Computed values

Task: estimate the r2SCAN result for tetragonal V5Si3.
Answer: mean atomic volume 12.9 A^3/atom
As measured, it has a volume of 13.21 Å³/atom (diffraction).

Q: What does r2SCAN give for sursassite Mn2Al3Si3O11(OH)3?
A: The energy of cohesion is 5.71 eV/atom.

Q: What does revPBE+D3 give for LiFePO4 (Pnma) (remark: D3 may have made this false; of the electrons alone, at long wavelengths)?
A: The refractive index (RI) is 1.92 and the n_max − n_min is 0.115.
When it is measured, the refractive index is 1.696 (triphylite, at 589 nm, least principal value) and the size of the birefringence is 0.008 (triphylite).

Q: What does PBE give for beta-NaFeO2?
A: The calculated energy band gap is 1.60 eV.

Q: What does SCAN give for antifluorite Be2C?
A: The modulus of elasticity in shear (isotropic) is 247 GPa, the Young's modulus (isotropic average) is 533 GPa, the isotropic Poisson's ratio is 0.0783, the C11 is 612 GPa, the C12 is 10.2 GPa and the C13 is 10.2 GPa.
Measurements on it find a Young's modulus of 350 GPa and a Poisson's ratio of 0.1 (ceramic, 298 K, hot pressed, 92% dense, 90-96% pure).

Q: What does RPBE give for CdTe (remark: of the electrons alone, at long wavelengths)?
A: The refractive index (RI) is 2.97 and the n_max − n_min is 0.000.
In experiments on CdTe (F-43m), the refractive index is 2.75 (at 1400 nm).

Q: What does r2SCAN give for LaB4 (P4/mbm)?
A: The mean atomic volume is 11.2 A^3/atom.
When it is measured, the volume is 11.21 Å³/atom (diffraction).

Q: What does vdW-DF3-opt2 give for PrFe4P12 (Im-3)?
A: The unit cell dimension a is 7.800 Å.
In experiments on it, a = 7.812 Å (single crystal, 300 K, synchrotron X-ray azimuthal scan).

Task: estimate the vdW-DF2 result for BiCuOSe (P4/nmm).
Answer: C33 79.7 GPa, C44 6.0 GPa and C66 27.5 GPa

Task: estimate the revPBE+D3 result for H-phase Ti2CS.
Answer: E_f -1.43 eV/atom

Task: estimate the revPBE result for Ti2Ga (P63/mmc).
Answer: unit cell dimension a 4.558 Å and length of lattice vector c 5.514 Å
In the lab, it shows a = 4.514 Å (B8_2 (Ni2In type)).

Q: What does vdW-DF2 give for orthorhombic Ag2CrO4?
A: The unit cell dimension a is 10.406 Å, the lattice constant b is 7.132 Å and the length of lattice vector c is 5.792 Å.
Experimentally, it has a = 10.065, b = 7.013, c = 5.538 Å (powder X-ray diffraction, on the paper's own axes).

Q: What does optB86b-vdW give for β-K3AlF6 (I4/m)?
A: The mean atomic volume is 15.2 A^3/atom.

Q: What does r2SCAN+D3 give for olivine LiMgPO4?
A: The ε(0) is 6.9.
When it is measured, the static permittivity is 6.4 (ceramic, sintered at 950 C for 2 h).

Q: What does r2SCANh give for filled skutterudite CeOs4P12 (remark: in its own antiferromagnetic order)?
A: The total magnetic moment per atom is 0.00 μB/atom.

Task: estimate the r2SCAN+D3 result for KAg2SbS4 (I-42m).
Answer: E_f -0.49 eV/atom

Q: What does HSEsol give for perovskite KCuF3 (I4/mcm)?
A: The unit cell dimension a is 5.827 Å and the length of lattice vector c is 7.744 Å.
Experimentally, it has a = 4.141 Å (tetragonal polytype, I4/mcm, perovskite subcell).

Q: What does LAK give for NdAlGe (I41md)?
A: The E_f is -0.69 eV/atom.

Q: What does r2SCANh give for Na2MoO4 (Fd-3m)?
A: The calculated minimum vertical gap between the valence and conduction bands is 5.83 eV.
Measurements on it find an optical gap of 4.57 eV (absorption edge from [F(R)hv]^2 plot, UV-Vis diffuse reflectance).

Q: What does BLYP give for YCo3B2 (P6/mmm)?
A: The E_f is -0.44 eV/atom.

Task: estimate the r2SCAN result for B19 TiPt.
Answer: unit cell dimension a 4.592 Å and lattice constant b 2.775 Å
Experiment gives TiPt (Pmma) a = 4.59 Å (powder, X-ray diffraction, on the paper's own axes).

Q: What does MS2 give for W?
A: The sound velocity, longitudinal is 5.30 km/s, the transverse elastic wave velocity is 2.88 km/s and the characteristic Debye temperature Θ is 383 K.
In the lab, it shows a longitudinal speed of sound of 5221 m/s (293 K), a transverse speed of sound of 2840 m/s (bcc) and a Debye temperature of 383 K (A2).

Task: estimate the r2SCAN result for Rb2AgVS4 (Fddd).
Answer: mean atomic volume 28.6 A^3/atom
Measurements on it find a volume of 28.16 Å³/atom (diffraction).

Q: What does HSE06+D3 give for LuN (Fm-3m)?
A: The calculated energy band gap is 0.78 eV.
In the lab, it shows a band gap of 1.6 eV (rock-salt).

Q: What does G0W0 from r2SCAN give for InPS4 (I-4) (on the r2SCAN structure)?
A: The calculated energy band gap is 3.98 eV.
As measured, it has a band gap of 3.44 eV.

Task: estimate the r2SCAN+D4 result for L21 Co2FeSi.
Answer: E_f -0.44 eV/atom
In the lab, it shows a formation enthalpy of -154 kJ/mol (powder, 298 K, high-temperature direct synthesis calorimetry).

Task: estimate the rVV10 result for CoTiO3 (R-3).
Answer: E_f -2.30 eV/atom
When it is measured, the formation enthalpy is -1207.5 kJ/mol (trigonal, 298 K).

Q: What does r2SCAN0 give for Pb2NbO2(SeO3)2Cl (P21)?
A: The calculated energy band gap is 4.65 eV.
In the lab, Pb2NbO2(SeO3)2Cl (monoclinic) shows a band gap of 3.67 eV.

Task: estimate the r2SCAN+U result for BaFeF4 (Cmc21).
Answer: unit cell dimension a 4.292 Å, lattice constant b 14.912 Å and length of lattice vector c 5.719 Å
Experimentally, it has a = 4.24, b = 14.873, c = 5.834 Å (diffraction, on the paper's own axes).

Task: estimate the BLYP result for Cs2SO4 (Pnma) (remark: the highest of several in any direction).
Answer: long-wavelength LO phonon frequency ωLO 1066 cm⁻¹

Task: estimate the r2SCAN result for Y3Fe5O12 (Ia-3d).
Answer: Fe spin moment 3.83 Bohr magnetons
Experimentally, it has an ordered moment of 3.75 μB (garnet, for Fe, octahedral (a) site, polarized neutron diffraction).

Q: What does HSE06 give for fcc YH2?
A: The E_f is -0.79 eV/atom.
Experiment gives it a formation enthalpy of -226 kJ/mol.